Computed values

formula  space group  system  measured  method  average volume per atom [Å3/atom]
MoPt  Pmma  -  -  PW91  15.4
tetragonal lithium indium oxide  -  -  -  PBEsol  10.9
beta-cristobalite silicon dioxide  I$\bar{4}$2d  pressurized to 8 GPa  SiO2 (P3121) at ambient pressure: volume = 12.58 Å³/atom (diffraction)  non-SCC DFTB (tight binding)  10.4
InTe  Fm-3m  -  volume = 29.22 Å³/atom (diffraction)  PET-OMAD-S (machine-learned potential)  29.0
NaAsCO  R3m  -  -  SCAN  29.1
YCd  Pm$\bar{3}$m  -  volume = 25.72 Å³/atom (diffraction)  PET-OMAD-S (machine-learned potential)  25.1
ordered ScAs$_{0.5}$P$_{0.5}$  P4/mmm  -  -  PET-OMAD-S (machine-learned potential)  19.0
mercuric sulfide  P6$_{3}$mc  -  HgS (F-43m): volume = 25.05 Å³/atom (diffraction)  PBE  27.1
B1 magnesium sulphide  -  pressurized to 10 GPa  MgS (Fm-3m) at ambient pressure: volume = 17.61 Å³/atom (diffraction)  PBEsol  15.7
rock-salt NaCl  -  -  volume = 21.99 Å³/atom (293 K, diffraction)  SCAN  21.5
ordered Ta$_{0.5}$Nb$_{0.5}$N  Pmm2  -  -  PBE  10.9
zinc-blende cadmium selenide  F$\bar{4}$3m  -  CdSe (P63mc): volume = 28.05 Å³/atom (diffraction)  MACE-MPA-0 (machine-learned potential)  30.3
WC-type niobium mononitride  P$\bar{6}$m2  uniaxial strain ε = +2% along [11$\bar{2}$0]  unstrained NbN (P-6m2): volume = 10.44 Å³/atom (diffraction)  r2SCAN  11.0
ordered In$_{0.25}$Ga$_{0.5}$Al$_{0.25}$P  P$\bar{4}$m2  -  -  SCAN  21.7
rock-salt niobium monocarbide  -  -  volume = 11.16 Å³/atom (diffraction)  PBEsol  11.0
Nb3Sb  Pm-3n  -1.2% uniaxial strain along [001]  unstrained Nb3Sb (Pm-3n): volume = 18.24 Å³/atom (diffraction)  PET-MAD-S 1.6 (machine-learned potential)  18.4